First-principles data

r2SCAN meta-GGA predicts that CaCuF₅ (space group #15) has an electron effective mass for density of states calculations of 12 mₑ, a conduction band effective density of states N_c at 300 K of 1e+21 per cm³, a ΔE to next CB (same spin) of 0.00 eV, an effective mass (holes) of 3.4 mₑ, a hole DOS effective mass of 9.7 mₑ and an effective density of states in the valence band at 300 K of 7.6e+20 per cm³. r2SCAN meta-GGA gives La₃Ni₃Ru (space group #12) a 4d-projected electron count per Ru site in the occupied bands of 7.5 and a ruthenium 4d band centre (filled states only, Fermi level at zero) of -2.11 eV. r2SCAN meta-GGA predicts that MgIrSn (space group #62) has an average Bader volume of Mg of 6.8 Å³, an average Bader volume of Ir of 29.2 Å³ and an average Bader volume of Sn of 26.0 Å³. r2SCAN meta-GGA predicts that Ca₂MgRh₂Sn₃ (space group #8) has a 4d-projected electron count per Rh site in the occupied bands of 8.7, a rhodium 4d band centre (filled states only, Fermi level at zero) of -2.27 eV, a 5s-projected electron count per Sn site in the occupied bands of 1.5, a tin 5s band centre (filled states only, Fermi level at zero) of -7.61 eV, a 5p-projected electron count per Sn site in the occupied bands of 3.1 and a tin 5p band centre (filled states only, Fermi level at zero) of -2.85 eV. r2SCAN meta-GGA gives Re2N (space group P63/mmc) a modulus of elasticity in shear of 210 GPa, an elastic modulus (E) of 540 GPa, a negative ratio of transverse to axial strain of 0.29, a ρ of 18.7 g/cm^3, a bulk modulus under hydrostatic loading of 416 GPa and a universal anisotropic index of 0.09. Experiment gives it a bulk modulus of 401 GPa (powder, experimental bulk modulus from cited work). r²SCAN+rVV10 gives C₉H₈N₂O₂S (space group #4) an effective electron mass at 3° to the ab-plane normal of 1.9 mₑ, an electron effective mass along b of 3.8 mₑ and an electron mass 3° off the a-axis of 10 mₑ. r2SCAN meta-GGA predicts that Ca₂Rh₃Ir₃B₄ (space group #10) has a modulus of elasticity in shear of 125 GPa, an elastic modulus (E) of 317 GPa, a negative ratio of transverse to axial strain of 0.26, a ρ of 10.6 g/cm^3, a bulk modulus under hydrostatic loading of 224 GPa and a universal anisotropic index of 0.10. r2SCAN meta-GGA gives VWIrPt (space group #47) an imaginary part of the interband dielectric function at 3 eV of 25 and an imaginary part of the interband dielectric function at 5 eV of 12. HSE06 hybrid DFT predicts that copper phosphate (space group #146) has a computed E_g (direct) of 3.52 eV. r2SCAN meta-GGA predicts that Ni₆Cu₅Ge (space group #71) has a plasma frequency ω_p of 5.06 eV, an RMS Fermi velocity of 4.32 ×10⁵ m/s, a ρ_0 × λ of 9.05 ×10⁻¹⁶ Ω m², a minimum plasma frequency of 4.57 eV, a largest principal value of ω_p of 5.68 eV and a ρλ along the most favorable axis of 7.68 ×10⁻¹⁶ Ω m². r2SCAN meta-GGA gives Mg₂Ag₉Zn (space group #123) a spectral extent of optical hyperbolicity of 0.00 eV and a mean imaginary part of the interband dielectric function from 800 to 2500 nm of 7.6. HSE06 hybrid DFT predicts that C9H27Ge4 (space group R-3) has a computed energy gap of 5.13 eV. r2SCAN meta-GGA gives VCoNiZn (space group #216) a m(V) of 0.29 μB, a m(Co) of 1.32 μB and a m(Ni) of 0.51 μB. r2SCAN meta-GGA gives BaCu₂O₂ (space group #141) a splitting of the top two valence bands of 0.07 eV. r2SCAN meta-GGA predicts that NiZn4 (space group I4/m) has a Bader partial charge averaged over Ni sites of -0.33 e and a Bader partial charge averaged over Zn sites of 0.08 e. r²SCAN+rVV10 predicts that Cr₃VTe₈ (space group #2) has a 3d-projected electron count per Cr site in the occupied bands of 5.0, a chromium 3d band centre (filled states only, Fermi level at zero) of -1.93 eV, a 3d-projected electron count per V site in the occupied bands of 3.8, a vanadium 3d band centre (filled states only, Fermi level at zero) of -1.72 eV, a 5s-projected electron count per Te site in the occupied bands of 1.8 and a tellurium 5s band centre (filled states only, Fermi level at zero) of -10.94 eV. r2SCAN meta-GGA predicts that La₂Au₄GaSn₃ (space group #115) has an EFG V_zz (La) of 4.19 ×10²¹ V/m², a La-site field-gradient asymmetry parameter of 0.36, a magnitude of C_Q(La) of 20.9 MHz, a maximum lanthanum nuclear quadrupole resonance (NQR) frequency of 4.41 MHz, an EFG V_zz (Ga) of -5.37 ×10²¹ V/m² and a Ga-site field-gradient asymmetry parameter of 0.00. HSE06 hybrid DFT gives Mg₄Sb₂O₉ (space group #2) a computed energy gap of 4.22 eV. r2SCAN meta-GGA predicts that Ba2RhPd3Sn4 (space group P-4m2) has a ρ of 8.02 g/cm^3. r2SCAN meta-GGA gives Pt₂Zn (space group #10) an absorption cross section per particle volume (C_abs/V) for a small sphere immersed in water, 400 to 700 nm of 17 μm²/μm³ and an absorption cross section per particle volume (C_abs/V) for a small sphere immersed in water, 700 to 1350 nm of 4.2 μm²/μm³. r²SCAN+U+rVV10 predicts that NaMnBr₃ (space group #148) has a 3d-projected electron count per Mn site in the occupied bands of 5.2, a barycentre of the filled part of the Mn 3d band referenced to the valence band edge E_v of -3.12 eV, a 4p-projected electron count per Br site in the occupied bands of 5.7 and a barycentre of the filled part of the Br 4p band referenced to the valence band edge E_v of -1.85 eV. HSE06 hybrid DFT gives Rb3Ru2O6 (space group R3) a computed energy gap of 1.58 eV. r2SCAN meta-GGA gives CoRh₂Ir (space group #8) a minimum cobalt–iridium bond distance d_min of 2.63 angstrom, a minimum cobalt–rhodium bond distance d_min of 2.63 angstrom and a minimum rhodium–iridium bond distance d_min of 2.64 angstrom. r2SCAN meta-GGA gives Ag3Au4Ge (space group I4/mmm) a 4p-projected electron count per Ge site in the occupied bands of 2.9 and a germanium 4p band centre (filled states only, Fermi level at zero) of -4.02 eV.